PdPb₂ [I4/mcm] (under 0.5 GPa) was studied in GGA-PBEsol, where its density of states within about 0.2 eV of the Fermi energy equals 0.487 states/eV per atom and its temperature of fusion (T_fus) equals 760.3 K. When PdPb2 (I4/mcm) at ambient pressure is measured, the melting point is 454 °C.
cubic perovskite SnHfO₃ (under 3 GPa) was studied in DFT-LDA, where its calculated VBM–CBM gap equals 1.7 eV.
Within GFN1-xTB (tight binding), NbWMo₂S₈ [Imm2] (remark: doubtful: it relaxed to a cell whose proportions differ from the given one's by over 8%) is found to have a lowest q = 0 optical phonon frequency ν_opt (minus sign if imaginary) of 19.67 cm^-1.
cubic strontium titanium oxide [Pm3̄m] was studied in GGA-PBEsol, where its mean atomic volume equals 12 Å³ per atom. As measured, it has a volume of 11.85 Å³/atom (diffraction).
Within GGA-PBEsol, SrFeCO₂ [P4/mmm] is found to have a magnetic moment of 0.3 μB/atom.
Within SevenNet-0 (machine-learned potential), ordered Sr₀.₅Ca₀.₅TiO₃ [Imm2] is found to have an E_form of -3.2 eV per atom.
CaZrSi₂ [Amm2] (under biaxial strain of +2% in the (001) plane, other dimensions fixed) was studied in GGA-PBEsol, where its mean nearest-neighbour (NN) spacing equals 2.655 angstrom, its shortest bond length from Zr to its first coordination sphere equals 2.857 angstrom and its longest center-to-vertex distance in the Zr coordination polyhedron equals 3.045 angstrom.
InAl₅N₅Sb [P3m1] was studied in r2SCAN meta-GGA, where its E_form equals -1.0 eV per atom.
SnSi3C2Ge2 [P3m1] was studied in GFN1-xTB (tight binding), where its density of states within about 0.4 eV of the Fermi energy equals 0.116 states/eV per atom.
Within PET-OMAD-S (machine-learned potential), antimony tritelluride (Sb₂Te₃) [C2/c] is found to have a mean atomic volume of 31 Å³ per atom. In experiments on Sb2Te3 (R-3m), the volume is 31.24 Å³/atom (diffraction).
Cd5S4Te [R3m] was studied in PBEsol+D3(BJ), where its calculated VBM–CBM gap equals 0.0 eV. When CdS0.8Te0.2 (alloy, wurtzite, P63mc) is measured, the optical gap is 2.0 eV (film, direct allowed transition, optical transmission).
Within rSCAN, ZrMoSeTe3 [P3m1] is found to have a density of states within about 0.2 eV of the Fermi energy of 0.227 states/eV per atom.